Calculated properties

Within PET-MAD-S 1.6 (machine-learned potential), monoclinic tungsten niobium silicide WNbSi$_{4}$ in C2/m, monoclinic is found to have a formation energy of -0.4 eV per atom.

Within PET-OMat-S (machine-learned potential), tetragonal intermetallic Co$_{2}$NiFe in I4/mmm, tetragonal is found to have a volume of 11 Å³ per atom.

Within PBEsol, monoclinic Ge1 Hf2 O6 in C2, monoclinic is found to have an electron effective mass of 0.58 electron masses.

Within PBE, rhombohedral O2 Si1 in R32, rhombohedral is found to have a volume of 16 Å³ per atom. Measurements on O2 Si1 (P3121) find a volume of 12.58 Å³/atom (diffraction).